| crystal | symmetry | system | theory | remark | result | measured |
|---|---|---|---|---|---|---|
| tetragonal ordered Hf0.5Ti0.5O2 | I41md, No. 109 | (110) slab, 9.4 Å thick film | DFT-PBEsol | - | IP 7.6 eV | - |
| monoclinic FeMoSi2 | P21, No. 4 | (001) slab, 4.7 Å thick film | DFT-PBEsol | - | net spin moment 0.6 Bohr magnetons per atom | - |
| hexagonal BaFe2Al9 | P6/mmm, No. 191 | neutral iron vacancy (V_Fe), 24-atom simulation cell, with respect to the elemental phases | DFT (r2SCAN) | - | formation energy E_f 1.1 eV | - |
| tetragonal SrCo2P2 | I4/mmm, No. 139 | antimony incorporated on the phosphorus sublattice (Sb_P), 25% Sb doping | PW91 | - | near-Fermi-level density of states (DOS, window half-width ≈ 0.4 eV) 0.696 states/eV per atom; spin polarization around the Fermi energy 17.35 %; total spin magnetic moment of the cell 1.708 μ_B; largest on-site spin moment 0.416 μ_B | - |
| orthorhombic TiO2 | Pnma, No. 62 | (001) slab, 4.5 Å thick film | DFT-PBEsol | - | IP 6.4 eV | TiO2 (P42/mnm): ionisation energy = 7.36 eV (single crystal, (001) face, photoelectron spectroscopy) |
| ferroelectric LiNbO3 | - | neutral interstitial oxygen (O_i), simulation box of 40 atoms | DFT-PBEsol | - | largest displacement of a host atom 0.770 angstrom | - |
| tetragonal ordered K0.5Na0.5TaO3 | P4/mmm, No. 123 | niobium incorporated on the tantalum sublattice (Nb_Ta), site fraction 1/6 | DFT (LDA) | doubtful: it includes the strain energy of another functional's geometry | ΔE_sub 0.9 eV | - |
| Cu2Sb-type MnAlGe | P4/nmm, No. 129 | (100) slab, 5.8 Å thick film | DFT (r2SCAN) | - | net spin moment 1.0 Bohr magnetons per atom | - |
| SnSi4C5 | I-4 | - | DFT (r2SCAN) | - | calculated widest gap in the density of states around E_F 1.982 eV; calculated energy separation between the highest filled and lowest empty states 1.982 eV | - |
| rhombohedral Hf3SSe5 | R3, No. 146 | two-dimensional crystal, 1L | r²SCAN+D3(BJ) | - | electron affinity χ 4.9 eV | - |
| Cd6Te5Se | P31m | - | PET-OMat-S+D3(BJ) (machine-learned potential) | without LO-TO splitting | top zone-centre optical mode 178 cm^-1 | - |
| D03 Fe3Ga | - | (110) slab, 8.0 Å thick film | DFT-PBEsol | - | specific surface energy 2.2 J/m^2 | - |
| rock-salt PbTe | Fm-3m | neutral Pb vacancy, 32-atom cell, Pb-rich | PET-OMat-S (machine-learned potential) | - | formation energy E_f 1.7 eV | - |
| trigonal HgS | P3221, No. 154 | bismuth incorporated on the sulfur sublattice (Bi_S), site fraction 1/12 | HSE06@PBE | doubtful | calculated widest gap in the density of states around E_F 0.816 eV | undoped HgS (α, P3121): band gap = 2.03 eV (direct) |
| orthorhombic NbW | Cmmm, No. 65 | - | DFT-PBE | - | near-Fermi-level density of states (DOS, window half-width ≈ 0.2 eV) 0.574 states/eV per atom; avg. Fermi velocity v_F 7.989 10⁵ m/s | - |
| cubic CaF2 | Fm-3m, No. 225 | sodium incorporated on the calcium sublattice (Na_Ca), site fraction 1/8 | DFT-PBE | - | calculated widest gap in the density of states around E_F 7.041 eV; calculated energy separation between the highest filled and lowest empty states 0.000 eV | undoped CaF2 (Fm-3m): band gap = 12.0 eV (approximate value) |
| monoclinic MoReS4 | Cm, No. 8 | - | optB86b-vdW | - | near-Fermi-level density of states (DOS, window half-width ≈ 0.2 eV) 0.443 states/eV per atom | - |
| cubic BN | F-43m, No. 216 | (110) slab, 12.8 Å thick film | DFT-PBEsol | - | IP 6.7 eV | - |
| rhombohedral ordered AlP0.5As0.5 | R3m, No. 160 | (11-20) slab, 7.9 Å thick film | DFT-PBEsol | - | specific surface energy 0.9 J/m^2 | - |
| rhombohedral GeSb2Se4 | R-3m, No. 166 | - | DFT-PBEsol | - | formation energy per atom -0.1 eV per atom | - |
| CsAuBr3 perovskite | I4/mmm, No. 139 | neutral gold vacancy (V_Au) (4-fold site), 30-atom simulation cell, with respect to the elemental phases | DFT-PBE | - | formation energy E_f 1.1 eV | - |
| MnI2 | P-3m1 | sheet, 2 layers | DFT (LDA) | not the ground state | largest on-site spin moment 4.217 μ_B | - |
| cubic ordered Mg0.25Zn0.75O | Pm-3m, No. 221 | - | DFT-PBEsol | - | formation energy per atom -1.8 eV per atom | - |
| Co3Ge2 | P-6m2 | - | SCAN | - | calculated energy band gap 0.0 eV | - |
| ScCu3In2O6 | C2/m | - | PBE+U | doubtful | harmonic mean of the directional hole effective masses 2.388 mₑ | - |
| orthorhombic TaWMo2Se8 | Pmm2, No. 25 | - | rSCAN | doubtful | near-Fermi-level density of states (DOS, window half-width ≈ 0.4 eV) 0.237 states/eV per atom | - |
| AuInTe2 | P3m1 | (11-20) surface, 4.6 Å film | DFT-PBE | - | specific surface energy 0.1 J/m^2 | - |
| LiBeAs | P4/nmm | Se substituting for As, 1 in 8 | DFT-PBE | - | lattice parameter along the a axis 3.776 angstrom; lattice parameter c 6.212 angstrom; doped-site bond distance d_avg, averaged over the 4 nearest neighbours 2.470 angstrom; volumetric strain based on volume per atom 1.094 % | - |
| orthorhombic CrAlO2Cl2 | Pmm2, No. 25 | - | MACE-MPA-0+D3(BJ) (machine-learned potential) | - | G_Hill 19.89 GPa; isotropic Young's modulus in the Voigt–Reuss–Hill (VRH) scheme 49.79 GPa; Poisson's ratio (Hill) 0.252 | - |
| Si6Ge5Sn | P3m1 | Ga substituting for Si (site 4 of 6), 16.7% Ga | LAK | - | calculated energy separation between the highest filled and lowest empty states 0.000 eV | - |
| rhombohedral LuYPCl | R3m, No. 160 | (11-20) slab, 3.9 Å thick film | DFT-PBEsol | - | E_vac − E_F 2.9 eV | - |
| rhombohedral YAlO3 | R-3c, No. 167 | (11-20) slab, 5.3 Å thick film | DFT (r2SCAN) | - | calculated energy band gap 4.6 eV | - |